{"compound": "Ag2HgBr4", "space_group": "Cmmm", "method": "DFT-HSE06", "computed band gap Eg [eV]": 1.79}
{"compound": "ThC2", "space_group": "I4/mmm", "method": "DFT-r2SCAN", "computed band gap Eg [eV]": 0.00, "experimental value": "ThC2 (C2/c): band gap = 0 eV (metallic, no gap)"}
{"compound": "AlHf6N4", "space_group": "P63/mmc", "system": "(10-17) facet", "method": "DFT-r2SCAN", "workfunction [eV]": 3.88}
{"compound": "NbGe2", "space_group": "P6222", "method": "isotropic Eliashberg theory in r2SCAN", "isotropic Eliashberg Tc [K]": 7.1, "experimental value": "superconducting temperature = 2 K (roughly, by heat capacity, on a single crystal)"}